Calculated properties

S4SbV (space group P-6m2), ferromagnetic by r2SCAN -> density of states within about 0.4 eV of the Fermi level 0.365 states/eV per atom, spin polarisation near the Fermi level 11.12 %, largest spin moment on one atom 1.098 μB
TiMoVN3 (space group Imm2), at 3 GPa by LDA -> density of states within about 0.2 eV of the Fermi level 0.623 states/eV per atom
ordered Sn0.5Ge0.5O2 (space group F-43m) by GW (G₀W₀@PBE) -> calculated band gap 4.4 eV
Mo3W4 (space group Fmm2) by PBEsol -> longest distance from W to its first shell of neighbours 2.737 Å
MgO3Sn (space group R3m) by MACE-MPA-0 (machine-learned potential) -> energy of formation -1.8 eV per atom
InSb3STe2Se3 (space group Cm) by PBE+D3(BJ) -> mean distance from the In site to its 5 nearest neighbours 2.797 Å
ordered W0.5Mo0.5N (space group P-3m1), (0001) biaxial strain, ε∥ = +1%, ε⊥ = 0 by PBE -> density of states within about 0.2 eV of the Fermi level 0.456 states/eV per atom, mean Fermi velocity 7.079 10⁵ m/s, energy relative to the unstrained cell 4.405 meV/atom, mean in-plane stress, positive in tension 7.651 GPa
BrN2ScV2 (space group P-6m2), uniaxially strained by +4.5% along [1-100] by r2SCAN+rVV10 -> volume 13 Å³ per atom
MoSTe3W, free-standing 2D crystal by HSE06 -> electron affinity 3.8 eV
ordered Ge0.125Si0.875 (space group Amm2), +1% (100) biaxial strain by PET-MAD-S 1.6 (machine-learned potential) -> volume 21 Å³ per atom
ordered AlSb0.25As0.75 (space group P-43m), uniaxially strained by -3% along [001] by GFN1-xTB (tight binding) -> volume 22 Å³ per atom
Ge2HfO6Ti (space group Fm-3m), in the Sn2HfTiO6 lattice by PBE (remark: doubtful) -> hole mass (harmonic mean over directions) 1.573 m_e
Bi2Cr3Fe3 (space group P-6m2) by PBEsol -> net moment 0.9 μB per atom
Pb4SSeTe2 (space group Fmmm) by PBE -> volume 32 Å³ per atom
AsRbSe2Sr3 (space group P4/mmm), -1% (001) biaxial strain by vdW-DF-cx -> density of states within about 0.2 eV of the Fermi level 0.193 states/eV per atom, energy relative to the unstrained cell 1.871 meV/atom, mean in-plane stress, positive in tension -0.872 GPa
B2 PdCu (space group Pm-3m) by r2SCAN -> calculated band gap 0.0 eV [observed: band gap 0 eV (metallic, no gap)]
ordered W0.5Mo0.5O3 (space group P4/nmm) by PBE -> lowest optical phonon at the zone centre (negative if imaginary) -395.6 cm⁻¹
ordered AlSe0.75S0.25 (space group P3m1) by rev-vdW-DF2 -> mean electron mass 0.49 electron masses
MgO6WZn2 (space group I4/m) by LDA+U -> calculated smallest direct gap 1.694 eV
C14 Co2Ta (space group P6_3/mmc) by PBE -> energy of formation -0.2 eV per atom
NiSi4Ti (space group R-3m) by r2SCAN -> density of states within about 0.2 eV of the Fermi level 0.334 states/eV per atom
AlF6K2Na (space group Fm-3m), +1% (111) biaxial strain by PBE+D3(BJ) -> mean electron mass 0.54 electron masses
ordered InP0.5As0.5 (space group Pm) by PBEsol -> volume 27 Å³ per atom
HfTe2 (space group P-3m1), -4.5% uniaxial strain along [1-100] by r2SCAN+rVV10 -> lowest optical phonon at the zone centre (negative if imaginary) 94.43 cm⁻¹